DFT results

trigonal Cd₅HgS₆ (cadmium mercury sulfide) (#156), +2.25% shear, axes [0001] and [11-20]
functional: GLLB-SC
electron band mass: 0.15 m_0

cubic FeCo₂Si (iron cobalt silicide) (#225)
functional: PET-OMat-S (machine-learned potential)
volume: 11.1 Å³/atom

triclinic ordered Rb₀.₅K₀.₅AsF₆ (#2)
functional: GGA-PBEsol
hole eff. mass (directional harmonic avg.): 5.352 m_0
Hill-averaged shear modulus G_H: 6.30 GPa
VRH Young's modulus: 16.05 GPa
Voigt-Reuss-Hill Poisson ratio ν_VRH: 0.274
longitudinal sound velocity v_l (polycrystalline): 2.426 km/s

rhombohedral intermetallic AgIn (#166), +1% equibiaxial strain in (0001)
functional: PET-MAD-S 1.6 (machine-learned potential)
volume: 20.8 Å³/atom

LaZnPO (P4/nmm)
functional: GGA-PBE
remark: without LO-TO splitting
highest Γ-point phonon frequency: 436 1/cm

Fe5Co3Pt2 (P4/mmm), -2% biaxial strain in the (001) plane
functional: GGA-PBEsol
(001) out-of-plane strain: 2.737 %

Ca3MnReO7 (I4mm)
functional: GGA-PBEsol
unit cell dimension a: 3.804 angstrom
lattice parameter c: 19.63 angstrom
crystallographic density D_x: 5.534 g/cm^3
mean nearest-neighbor separation: 2.011 angstrom

cubic ordered CaZr₀.₅Hf₀.₅O₃ (#225)
functional: mBJ
electron band mass: 0.65 m_0

cubic perovskite CsHgF₃
functional: HSE06@PBE
calculated bandgap energy: 2.58 eV

ZrSnGe4Si2O16 (Cm)
functional: r²SCAN
unit cell dimension a: 8.904 angstrom
cell length b: 5.824 angstrom
lattice parameter c: 9.991 angstrom
crystallographic density D_x: 5.791 g/cm^3
mean nearest-neighbor separation: 1.863 angstrom
lattice parameter β (conventional cell): 115.9 deg

orthorhombic InB₃N₄ (#44), at a pressure of 3 GPa
functional: r²SCAN+D3(BJ)
calculated bandgap energy: 0.00 eV

4H-Ge, +2.4% equibiaxial strain in (0001)
functional: Tersoff (force field)
volume: 23.5 Å³/atom
lab value: unstrained Ge (Fd-3m): volume = 22.64 Å³/atom (298 K, diffraction)